Calculated properties

[PET-OMat-S (machine-learned potential)] ordered Zr₀.₇₅Ti₀.₂₅N (space group R3̄m), (0001) plane strained biaxially by -1%: atomic volume = 11.4 Å3/atom
[PBE+U] CaCrTaO₅ (space group C2/c): atomic volume = 13.7 Å3/atom
[r2SCAN+rVV10] GaInNAs (space group R3m): atomic volume = 18.0 Å3/atom
[MACE-MPA-0 (machine-learned potential)] Li2NbSe2 (space group P-4m2), +0.8% biaxial strain in the (001) plane (remark: doubtful: it relaxed to a cell whose proportions differ from the given one's by over 8%): atomic volume = 20.8 Å3/atom
[DFT (PBEsol)] SrTiO₃ (space group P6₃/mmc), +2% uniaxial strain parallel to [11̄00]: atomic volume = 12.2 Å3/atom; vs experimental value: unstrained SrTiO3 (Pm-3m): volume = 11.85 Å³/atom (diffraction)
[MACE-MPA-0 (machine-learned potential)] Sr₂TiMnTe₆ (space group P3̄m1): atomic volume = 31.1 Å3/atom
[DFT (PBEsol)] ordered Ba₀.₅Sr₀.₅HfO₃ (space group P4/mmm): atomic volume = 14.1 Å3/atom
[DFT (PBE)] LaYAl₂O₆ (space group P4/mmm): atomic volume = 10.7 Å3/atom
[PBE+D3(BJ)] 1T-TiSe2 (space group P-3m1): atomic volume = 20.5 Å3/atom; vs experimental value: volume = 21.80 Å³/atom (diffraction)
[DFT (PBEsol)] TiO2-II (space group Pbcn), -1% biaxial strain in the (010) plane: atomic volume = 10.1 Å3/atom; vs experimental value: unstrained TiO2 (P42/mnm): volume = 10.40 Å³/atom (diffraction)
[DFT (PBE)] LaCrGe₃ (space group P6₃/mmc), FM state: atomic volume = 19.3 Å3/atom; vs experimental value: LaCrGe3 (P63/mmc): volume = 19.20 Å³/atom (295 K, diffraction)
[SevenNet-0 (machine-learned potential)] InGaS₃ (space group R3c): atomic volume = 21.5 Å3/atom
[PET-OMAD-S (machine-learned potential)] ScTaInAs (space group Pmmn): atomic volume = 20.3 Å3/atom
[PET-OMAD-S (machine-learned potential)] Al3GaAs4 (space group P-43m): atomic volume = 22.9 Å3/atom
[rev-vdW-DF2] Pd₃P₂S₈ (space group P3̄m1): atomic volume = 22.7 Å3/atom; vs experimental value: volume = 22.54 Å³/atom (diffraction)
[DFT (PBEsol)] TiNiGe₂Si₂ (space group C2): atomic volume = 14.1 Å3/atom
[DFT (PBE)] SnGe (space group F-43m), -1% biaxial strain in the (110) plane: atomic volume = 29.7 Å3/atom
[PET-OMat-S (machine-learned potential)] ordered Ga₂S₁.₅Te₁.₅ (space group Immm), at 2 gigapascals: atomic volume = 22.1 Å3/atom
[DFT-LDA] hexagonal LaCl₃, (0001) plane strained biaxially by -1.6%: atomic volume = 24.3 Å3/atom
[DFT (PBEsol)] RhCuAl (space group P3m1): atomic volume = 13.2 Å3/atom
[SevenNet-l3i5 (machine-learned potential)] CoAg (space group P3m1), (0001) plane strained biaxially by -1.5%: atomic volume = 14.1 Å3/atom
[DFT (r2SCAN)] Ta₂NbWRu₄ (space group P4mm): atomic volume = 15.6 Å3/atom
[PBE+D3(BJ)] PbSiO₃ (space group Cmcm): atomic volume = 11.2 Å3/atom; vs experimental value: PbSiO3 (P2/c): volume = 14.79 Å³/atom (diffraction)
[MACE-MPA-0 (machine-learned potential)] PdFe₂CoNi₈ (space group P4/mmm): atomic volume = 11.5 Å3/atom
[DFT (PBE)] PbAs₂S₄ (space group Pnma), (010) plane strained biaxially by +1.5%: atomic volume = 24.2 Å3/atom; vs experimental value: unstrained PbAs2S4 (Pnma): volume = 23.16 Å³/atom (diffraction)
[PET-MAD-S 1.6 (machine-learned potential)] Sn₂Pb₃Si₃ (space group R3m): atomic volume = 31.5 Å3/atom
[SevenNet-0 (machine-learned potential)] LiBiO3 (space group R-3): atomic volume = 13.1 Å3/atom
[PET-MAD-S 1.6+D3(BJ) (machine-learned potential)] ordered In₀.₆₂₅Ga₀.₃₇₅Se₀.₇₅S₀.₂₅ (space group P3m1), +1.6% uniaxial strain parallel to [0001]: atomic volume = 27.1 Å3/atom
[PET-OMAD-S (machine-learned potential)] Ta₄C₃ (space group R3m): atomic volume = 12.1 Å3/atom
[SevenNet-0 (machine-learned potential)] ordered Sc₀.₈₇₅Al₀.₁₂₅N (space group C2/m), +1.2% uniaxial strain parallel to [100]: atomic volume = 11.1 Å3/atom
[PET-OMat-S (machine-learned potential)] TaP (space group I4₁md): atomic volume = 15.9 Å3/atom
[SevenNet-l3i5 (machine-learned potential)] eta carbide (Fe₂C), (100) plane strained biaxially by +1.5%: atomic volume = 9.6 Å3/atom